Task: estimate the MACE-MPA-0 (machine-learned potential) result for neutral interstitial oxygen ($\mathrm{O_{i}}$) in YGe$_2$NbO$_8$ [I$\bar{4}$] (24-atom cell, from the pure elements).
Answer: formation energy E$_f$ 1.76 eV

Q: What does revPBE give for CsCl-type MnNi?
A: The net magnetic moment μ is 2.19 Bohr magnetons per atom.

Task: estimate the HSE06@PBE result for scheelite-type lead tungsten oxide.
Answer: calculated VBM–CBM gap 4.74 eV
Experimentally, it has an optical gap of 3.8 eV (Urbach fit of room-temperature absorption edge).

Q: What does DFT-PBE give for the MoTiN$_2$(11$\bar{2}$0) surface [P$\bar{6}$m2] (8.5 Å film)?
A: The near-Fermi-level density of states (DOS, window half-width ≈ 0.2 eV) is 0.525 states/eV per atom.